First-principles data

We ran DFT-PBEsol on a neutral Al vacancy (V(Al)) (site 6 of 10) in Al10 Co3 Pt1 Rh1 (space group Pm, no. 6) (30-atom cell) and found that its mean density of states in a window of roughly ±0.4 eV centred on EF is 0.419 states/eV per atom. We ran PET-OMAD-S (machine-learned potential) on Pd on the Pt site (Pd(Pt)) in fluorite-type PtIn2 (1 in 8) and found that its ΔE_sub is 0.2 eV. In experiments on undoped C (diamond, Fd-3m), the band gap is 5.5 eV (298 K). When neutral interstitial F (F(i)) in C (space group Fd-3m, no. 227) (54-atom cell) is calculated with DFT-r2SCAN, the calculated largest eigenvalue gap in the neighborhood of the Fermi level is 3.455 eV and the calculated energy gap between occupied and unoccupied states is 0.000 eV. When Ti on the Y site (Ti(Y)) (site 2 of 2) in bixbyite Y2O3 (1 in 16) is calculated with DFT-PBE, the net spin magnetic moment per cell is 1 μ_B and the max. atomic spin moment ms is 0.732 μ_B. We ran DFT-PBE on TaNbO3 (space group Cm) and found that its calculated E_gap is 0.0 eV. We ran DFT-HSE06 on a neutral Te vacancy (V(Te)) (site 2 of 2) in Ge2 Se1 Sn1 Te2 (space group Cm, no. 8) (24-atom cell) and found that its calculated largest eigenvalue gap in the neighborhood of the Fermi level is 0.502 eV and its calculated energy gap between occupied and unoccupied states is 0.502 eV. As measured, PdSi (Pnma) has a volume of 14.51 Å³/atom (diffraction). When MnP-type PdSi (space group Pnma, no. 62) is calculated with DFT-PBEsol, the mean atomic volume is 15 Å^3/atom. When a (100) slab of Al4 As5 Ga1 (space group I-4, no. 82) (4.5 Å film) is calculated with DFT-HSE06 (remark: doubtful: the step to a band edge, which was taken from another method's bands, may not hold here), the electron affinity is 4.5 eV. In the lab, SiC (F-43m) shows a volume of 10.35 Å³/atom (diffraction). When 3C-SiC (space group F-43m) is calculated with DFT-PBEsol, the mean atomic volume is 10 Å^3/atom. When a (11-20) slab of Al1 Ga1 N2 (space group P3m1, no. 156) (9.5 Å film) is calculated with DFT-PBE, the ionization potential is 5.8 eV. When a (110) slab of Co1 Fe2 Ni1 (space group P4/mmm, no. 123) (4.1 Å film) is calculated with DFT-PBEsol, the mean nearest-neighbour distance is 2.346 Å, the extent of the slab's atomic coordinates along the surface normal is 2.168 Å and the closest atom–atom distance is 2.338 Å. When a (11-20) slab of Hf1 Mo1 N2 (space group P-6m2, no. 187) (7.2 Å film) is calculated with AM05 (remark: doubtful), the mean density of states in a window of roughly ±0.2 eV centred on EF is 0.332 states/eV per atom. We ran PW91 on MnP-type IrSi (space group Pnma) and found that its mean density of states in a window of roughly ±0.2 eV centred on EF is 0.400 states/eV per atom. When a neutral Ti vacancy (V(Ti)) in AlB2-type TiB2 (space group P6/mmm, no. 191) (24-atom cell) is calculated with DFT-r2SCAN, the mean density of states in a window of roughly ±0.4 eV centred on EF is 0.177 states/eV per atom. We ran DFT-PBE on a (001) slab of Ca1 Ge1 (space group Cmcm, no. 63) (15.7 Å film) and found that its mean density of states in a window of roughly ±0.2 eV centred on EF is 0.230 states/eV per atom. We ran DFT-PBEsol on F1 N1 Zr1 (space group P2_1/c, no. 14) and found that its closest atom–atom distance is 2.103 Å. We ran DFT-PBE on a (100) slab of Cu1 Na1 O2 (space group C2/m, no. 12) (8.6 Å film) and found that its mean nearest-neighbour distance is 1.980 Å, its extent of the slab's atomic coordinates along the surface normal is 6.327 Å and its closest atom–atom distance is 1.852 Å. We ran DFT-PBE on a (11-20) slab of Cu1 In2 Ir1 Sn2 (space group R-3m, no. 166) (9.0 Å film) (remark: doubtful: it includes the strain energy of another functional's geometry) and found that its γ_surf is 0.6 J/m². When S5 Se3 Sn3 Zr1 (space group P1, no. 1) is calculated with PET-MAD-S 1.6+D3(BJ) (machine-learned potential), the bulk elastic modulus is 36 GPa. We ran PBE+D3(BJ) on a neutral W antisite on the Mo site (W(Mo)) in Mo1 S2 Te2 W1 (space group P3m1, no. 156) (24-atom cell) and found that its average outward relaxation of the first-neighbor shell around the defect is 0.001 Å and its maximum atomic displacement in the host lattice is 0.008 Å. When Nb3 O6 Sr1 (space group R3m, no. 160) is calculated with DFT-PBEsol, the mean density of states in a window of roughly ±0.4 eV centred on EF is 0.441 states/eV per atom. When a neutral H interstitial in CaO (space group I4/mmm) (under +3% of biaxial strain in the (001) plane, 32-atom cell, O-rich) is calculated with MACE-MPA-0 (machine-learned potential), the E_f is 0.8 eV. When a freestanding sheet of Hf1 S3 Se1 Sn1 (space group Cm, no. 8) (1 layer) is calculated with PBE+D3(BJ), the ΔEf is -0.9 eV per atom. We ran DFT-r2SCAN on a (010) slab of Co1 Se4 V2 (space group C2/m, no. 12) (5.0 Å film) and found that its net magnetic moment μ is 0.3 Bohr magnetons per atom. Experiment gives BN (phase not stated) a band gap of 6.0 eV. When w-BN (space group P6_3mc, no. 186) is calculated with DFT-PBE, the calculated E_gap is 5.2 eV. When the (0001) surface of α-quartz GeO2 (space group P3121) (7.7 Å film) is calculated with DFT-PBE, the ionization potential is 8.2 eV. Measurements on bulk As2Se3 (amorphous) find an optical gap of 1.76 eV (298 K, Tauc gap). When a sheet of As2Se3 (space group C2/m) (2 layers) is calculated with PBEsol+D3 (remark: doubtful: the k-points may have missed a band edge, or a crossing of bands), the calculated E_gap is 0.7 eV. We ran DFT-r2SCAN on a (100)-oriented film of Ga1 Mn1 Ni2 (about 8 Å thick ({110} on the underlying tetragonal axes), with Sc for the outermost Mn) and found that its vacuum work function is 3.9 eV. When Sn on the Al site (Sn(Al)) (site 4 of 4) in Al4 S1 Se3 (space group P3m1, no. 156) (6.25% Sn) is calculated with PBE+rVV10L (remark: doubtful: the moment doesn't fit the electron count, so bands are partly filled on this k-mesh), the net spin magnetic moment per cell is 0.552 μ_B and the max. atomic spin moment ms is 0.045 μ_B. When Ag2 La1 Mg1 (space group Fm-3m, no. 225) is calculated with PET-OMAD-S (machine-learned potential), the stiffness matrix element C11 is 62.77 GPa, the stiffness matrix element C12 is 45.63 GPa, the stiffness matrix element C44 is -7.77 GPa and the Γ-point frequency of the computational cell's topmost phonon branch is 160.5 cm^-1. We ran SCAN on Nb1 S8 W3 (space group Pmm2, no. 25) and found that its mean density of states in a window of roughly ±0.4 eV centred on EF is 0.214 states/eV per atom. When the (11-20) surface of KSbO3 (space group R-3) (5.5 Å film) is calculated with DFT-PBEsol, the electron affinity is 3.5 eV.